Simulation summary

Task: estimate the HSE06 result for Ag2SrSeTe (P3m1).
Answer: calculated band gap 1.21 eV

Q: What does mBEEF give for ZrCo2Si2 (I4/mmm) (uniaxial strain ε = -2% along [100])?
A: The density of states within about 0.2 eV of the Fermi level is 0.389 states/eV per atom, the energy relative to the unstrained cell is 4.921 meV/atom and the uniaxial stress, positive in tension is -5.888 GPa.

Q: What does HSE06 give for Zr2CrAu (P4/mmm) (on the lattice of Zr2MoAu)?
A: The density of states within about 0.2 eV of the Fermi level is 0.521 states/eV per atom and the mean Fermi velocity is 5.594 10⁵ m/s.

Task: estimate the HSE06 result for PdF2-type cobalt(II) fluoride (ferromagnetic alignment).
Answer: largest spin moment on one atom 2.784 μB
In the lab, CoF2 (P42/mnm) shows an ordered moment of 2.57 μB (for Co, at a low temperature).

Task: estimate the HSE06 result for hexagonal Al4SiC4 (-2% (0001) biaxial strain).
Answer: strain normal to the (0001) plane 0.547 %

Q: What does r2SCAN give for CrP (I41md)?
A: The density of states within about 0.2 eV of the Fermi level is 0.894 states/eV per atom and the mean Fermi velocity is 2.447 10⁵ m/s.

Task: estimate the MACE-MPA-0 (machine-learned potential) result for Ti2ScBa3O9 (P-3m1) (remark: without LO-TO splitting).
Answer: highest zone-center phonon frequency 663 cm⁻¹

Task: estimate the SOGGA result for VTiHf2O8 (Imm2).
Answer: spin polarisation near the Fermi level 96.84 % and largest spin moment on one atom 0.939 μB